First-principles data

Task: estimate the r²SCAN result for tetragonal Zr3Ge (#86).
Answer: E_f -0.60 eV per atom

Task: estimate the r2SCAN+rVV10 result for a dilute Ni impurity in marcasite cobalt disulfide.
Answer: solution energy of Ni on the Co site -1.27 eV, E_sol(Ni_Co) at the solubility limit 0.11 eV and ΔV per Ni-for-Co substitution 3.7 Å^3

Task: estimate the r2SCAN+rVV10 result for rhombohedral PbGeTe2 (#160).
Answer: cell volume per atom 30.4 A^3/atom

Task: estimate the r²SCAN result for tetragonal Sc2Mo3 (#139).
Answer: magnetic moment 0.00 μB/atom

Task: estimate the r²SCAN result for CsMgFeH7 (C2).
Answer: relative mass loss Δm/m0 for the first H2 release step 0.46 %

Task: estimate the r2SCAN+rVV10 result for triclinic Li2C2O4·6H2O (#2).
Answer: elastic shear modulus 11 GPa and Young's modulus 28.7 GPa

Task: estimate the r²SCAN result for orthorhombic CsAgI2(001) (#36) (remark: perhaps lowered by a distortion).
Answer: surface energy σ 0.15 J/m^2

Task: estimate the r2SCANh result for monoclinic Li6Ag4Mg5Si5S20 (#7).
Answer: magnetic moment 0.00 μB/atom

Task: estimate the r²SCAN result for trigonal FeNi9Al2 (#164).
Answer: bulk elastic modulus 206 GPa

Task: estimate the r²SCAN result for orthorhombic Ce2MnN3 (#71).
Answer: cell volume per atom 13.7 A^3/atom
In the lab, it shows a volume of 13.41 Å³/atom (diffraction).

Q: What does HSE give for tetragonal RuSbO4 (#109)?
A: The calculated bandgap energy is 1.38 eV.

Q: What does r²SCAN give for orthorhombic Y3B2 (#47)?
A: The magnetic moment is 0.00 μB/atom.